Within PBEsol, Ba2Mg3Zn [R-3m] (remark: doubtful) is found to have an e-ph resistivity at 300 K (I ∥ ab) of 148.2 uOhm cm, a phonon contribution to the c-axis resistivity at 300 K of 129.2 uOhm cm, a λ of 1.654 and an electron mean free path λ (300 K) of 1.319 nm. Pd [R-3m] was studied in PBEsol, where its e-ph resistivity at 300 K (I ∥ ab) equals 13.00 uOhm cm, its phonon contribution to the c-axis resistivity at 300 K equals 21.77 uOhm cm, its λ equals 0.424 and its electron mean free path λ (300 K) equals 4.665 nm. In the lab, Pd (Fm-3m) shows a resistivity of 10.7 μΩ cm (291 K, conductivity). In the lab, Pd (fcc, Fm-3m) shows a resistivity of 10.5 μΩ cm (295 K). Within r2SCAN, Ca2RhN2 [I4/mmm] is found to have an e-ph resistivity at 300 K (I ∥ ab) of 52.41 uOhm cm, a phonon contribution to the c-axis resistivity at 300 K of 26.62 uOhm cm, a λ of 0.362 and an electron mean free path λ (300 K) of 5.824 nm. Ti3NbC2N2 [P4mm] (lattice parameters set to Ti3VC2N2 values) was studied in PBEsol (remark: doubtful), where its e-ph resistivity at 300 K (I ∥ ab) equals 14.05 uOhm cm, its phonon contribution to the c-axis resistivity at 300 K equals 21.51 uOhm cm and its λ equals 0.608. Within PBEsol, CaPdPtGa2 [I-4m2] (on the lattice of CaPdCuGa2) is found to have an e-ph resistivity at 300 K (I ∥ ab) of 22.72 uOhm cm, a phonon contribution to the c-axis resistivity at 300 K of 20.84 uOhm cm, a λ of 0.479 and an electron mean free path λ (300 K) of 6.392 nm. Within r2SCAN, BaSr2Mg [P4mm] (lattice parameters set to BaSr2Zn values) is found to have an e-ph resistivity at 300 K (I ∥ ab) of 53.58 uOhm cm, a phonon contribution to the c-axis resistivity at 300 K of 63.62 uOhm cm, a λ of 0.360 and an electron mean free path λ (300 K) of 5.314 nm. Ta4V2C3 [P3m1] (lattice parameters set to Ta4Nb2C3 values) was studied in PBEsol, where its e-ph resistivity at 300 K (I ∥ ab) equals 36.98 uOhm cm, its phonon contribution to the c-axis resistivity at 300 K equals 37.48 uOhm cm, its λ equals 0.195 and its electron mean free path λ (300 K) equals 9.981 nm. rock salt ZrN (uniaxial [111] strain of +3%) was studied in PBEsol, where its e-ph resistivity at 300 K (I ∥ ab) equals 12.13 uOhm cm, its phonon contribution to the c-axis resistivity at 300 K equals 12.63 uOhm cm, its λ equals 0.701 and its electron mean free path λ (300 K) equals 5.878 nm. In the lab, unstrained ZrN (Fm-3m) shows an electron–phonon coupling constant of 0.627 (by McMillan's formula from the critical temperature). In the lab, unstrained ZrN (fcc, Fm-3m) shows a resistivity of 21 μΩ cm. Mo4AuC2As [P-6m2] was studied in r2SCAN (remark: doubtful), where its e-ph resistivity at 300 K (I ∥ ab) equals 95.13 uOhm cm, its phonon contribution to the c-axis resistivity at 300 K equals 139.5 uOhm cm, its λ equals 1.510 and its electron mean free path λ (300 K) equals 1.294 nm. Within r2SCAN, Ir2RhPt [I-4m2] is found to have an e-ph resistivity at 300 K (I ∥ ab) of 7.269 uOhm cm, a phonon contribution to the c-axis resistivity at 300 K of 12.17 uOhm cm, a λ of 0.399 and an electron mean free path λ (300 K) of 6.727 nm. Within r2SCAN, Hf4AgGaN2 [P-6m2] is found to have an e-ph resistivity at 300 K (I ∥ ab) of 29.03 uOhm cm, a phonon contribution to the c-axis resistivity at 300 K of 68.61 uOhm cm and an electron mean free path λ (300 K) of 5.582 nm. Within r2SCAN, ZnScSe2 [P4/mmm] (lattice parameters set to MgScSe2 values) is found to have an e-ph resistivity at 300 K (I ∥ ab) of 25.72 uOhm cm, a phonon contribution to the c-axis resistivity at 300 K of 32.54 uOhm cm, a λ of 0.464 and an electron mean free path λ (300 K) of 5.636 nm. Within r2SCAN, LaScSe2 [R3m] (remark: doubtful) is found to have an e-ph resistivity at 300 K (I ∥ ab) of 35.80 uOhm cm, a phonon contribution to the c-axis resistivity at 300 K of 74.41 uOhm cm, a λ of 0.164 and an electron mean free path λ (300 K) of 9.911 nm. WNbC2 [P31m] was studied in r2SCAN, where its e-ph resistivity at 300 K (I ∥ ab) equals 43.73 uOhm cm, its phonon contribution to the c-axis resistivity at 300 K equals 87.70 uOhm cm, its λ equals 0.648 and its electron mean free path λ (300 K) equals 3.823 nm. Within r2SCAN, Sr2AgGa3 [P-6m2] is found to have an e-ph resistivity at 300 K (I ∥ ab) of 46.28 uOhm cm, a phonon contribution to the c-axis resistivity at 300 K of 65.00 uOhm cm, a λ of 0.796 and an electron mean free path λ (300 K) of 2.776 nm. Ti2CdC MAX phase was studied in PBEsol, where its e-ph resistivity at 300 K (I ∥ ab) equals 12.74 uOhm cm, its phonon contribution to the c-axis resistivity at 300 K equals 58.10 uOhm cm, its λ equals 0.235 and its electron mean free path λ (300 K) equals 8.655 nm. Within PBEsol, MoAgPt [I4mm] (on the lattice of MoRhPt) is found to have an e-ph resistivity at 300 K (I ∥ ab) of 10.59 uOhm cm, a phonon contribution to the c-axis resistivity at 300 K of 14.02 uOhm cm, a λ of 0.323 and an electron mean free path λ (300 K) of 9.916 nm. MgLaPt2Al2 [P-3m1] was studied in r2SCAN, where its e-ph resistivity at 300 K (I ∥ ab) equals 21.82 uOhm cm, its phonon contribution to the c-axis resistivity at 300 K equals 105.7 uOhm cm, its λ equals 0.609 and its electron mean free path λ (300 K) equals 5.553 nm. Within PBEsol, PdCu2 [I4/mmm] is found to have an e-ph resistivity at 300 K (I ∥ ab) of 2.369 uOhm cm, a phonon contribution to the c-axis resistivity at 300 K of 2.058 uOhm cm, a λ of 0.104 and an electron mean free path λ (300 K) of 45.63 nm. Within r2SCAN, Mg3TiIr4 [P4/mmm] is found to have an e-ph resistivity at 300 K (I ∥ ab) of 5.074 uOhm cm, a phonon contribution to the c-axis resistivity at 300 K of 4.494 uOhm cm, a λ of 0.169 and an electron mean free path λ (300 K) of 24.14 nm. Within r2SCAN, TiCd2Sn [P4/mmm] (lattice parameters set to TiAu2Sn values) is found to have an e-ph resistivity at 300 K (I ∥ ab) of 8.291 uOhm cm, a phonon contribution to the c-axis resistivity at 300 K of 9.522 uOhm cm, a λ of 0.129 and an electron mean free path λ (300 K) of 20.65 nm. Within r2SCAN, Nb3B2 [P4/mbm] is found to have an e-ph resistivity at 300 K (I ∥ ab) of 10.99 uOhm cm, a phonon contribution to the c-axis resistivity at 300 K of 6.495 uOhm cm, a λ of 0.209 and an electron mean free path λ (300 K) of 17.57 nm. Experiment gives Nb3B2 (P4/mbm) a resistivity of 45 μΩ cm (300 K). TaZr3Mo3Al [R3] was studied in r2SCAN (remark: doubtful), where its e-ph resistivity at 300 K (I ∥ ab) equals 145.2 uOhm cm, its phonon contribution to the c-axis resistivity at 300 K equals 183.4 uOhm cm, its λ equals 0.977 and its electron mean free path λ (300 K) equals 1.370 nm. TiTa5Pt2 [P-4m2] was studied in r2SCAN, where its e-ph resistivity at 300 K (I ∥ ab) equals 115.3 uOhm cm, its phonon contribution to the c-axis resistivity at 300 K equals 117.3 uOhm cm, its λ equals 0.931 and its electron mean free path λ (300 K) equals 2.550 nm.